Simulation summary

PtPdNi<sub>2</sub>Si<sub>4</sub> (Pm), -0.75% uniaxial strain along [010]
functional: RPBE
volume: 14 Å³/atom

AgSn (P-6m2)
functional: PET-OMat-S (machine-learned potential)
volume: 23 Å³/atom

B2 MgAg (Pm-3m), +3% biaxial strain in the (001) plane
functional: GGA-PBE
volume: 19 Å³/atom
measured: unstrained MgAg (Pm-3m): volume = 17.64 Å³/atom (diffraction)

WMoO<sub>6</sub> (P4mm)
functional: PET-MAD-S 1.6 (machine-learned potential)
volume: 14 Å³/atom

BaHgF<sub>2</sub>Cl<sub>2</sub> (R-3m)
functional: PET-MAD-S 1.6+D3(BJ) (machine-learned potential)
volume: 25 Å³/atom

Nb<sub>3</sub>W<sub>2</sub>Mo (P3m1), -1.6% uniaxial strain along [11-20]
functional: optB88-vdW
volume: 17 Å³/atom

1T-HfSe<sub>2</sub>
functional: PBE+D3(BJ)
volume: 24 Å³/atom

Tl<sub>3</sub>Cu<sub>5</sub>O<sub>4</sub> (Cm)
functional: MACE-MPA-0 (machine-learned potential)
volume: 18 Å³/atom

In5P2As2Sb (R3m)
functional: GGA-PBEsol
volume: 28 Å³/atom

Ti<sub>3</sub>SnO<sub>8</sub> (Immm)
functional: LDA+U
volume: 11 Å³/atom

Pd (Fm-3m)
functional: MACE-MPA-0 (machine-learned potential)
volume: 16 Å³/atom
measured: volume = 14.71 Å³/atom (diffraction)

HfZrSnGeO<sub>8</sub> (Pm)
functional: GGA-PBEsol
volume: 12 Å³/atom

rock-salt RbBr (Fm-3m), -3% uniaxial strain along [001]
functional: PET-OMAD-S (machine-learned potential)
volume: 39 Å³/atom
measured: unstrained RbBr (Fm-3m): volume = 40.65 Å³/atom (diffraction)

B2 AuZn
functional: GGA-PBE
volume: 16 Å³/atom
measured: volume = 15.58 Å³/atom (diffraction)

Pb<sub>2</sub>GeSiO<sub>8</sub> (Cmm2)
functional: MACE-MPA-0 (machine-learned potential)
volume: 12 Å³/atom

Fe<sub>2</sub>CoPt (Cmmm)
functional: MACE-MPA-0 (machine-learned potential)
volume: 13 Å³/atom